{"formula": "monoclinic TaVO5", "sg": "Pm", "case": "at 6 GPa", "xc": "HSE06 hybrid DFT", "calculated direct gap Eg,dir [eV]": 2.643}
{"formula": "cubic Hg2O", "sg": "Pn-3m", "xc": "r2SCAN meta-GGA", "remark": "without LO-TO splitting", "maximum zone-center phonon frequency (no LO-TO splitting) [cm-1]": 312}
{"formula": "trigonal GeSi3C3Sn", "sg": "P3m1", "xc": "GFN1-xTB (tight binding)", "remark": "without LO-TO splitting", "maximum zone-center phonon frequency (no LO-TO splitting) [cm-1]": 790}
{"formula": "cubic SrTiO3", "sg": "Pm-3m", "case": "at 8 GPa", "experiment": "SrTiO3 (Pm-3m) at ambient pressure: band gap 3.24 eV (powder, diffuse reflectance)", "xc": "HSE03", "calculated band gap [eV]": 3.03}